First-principles data

NbN (space group I41md), -1.5% biaxial strain in the (001) plane by r2SCAN -> cell volume per atom 11 Å3/atom [experiment: unstrained NbN (Fm-3m): volume 10.57 Å³/atom (diffraction)]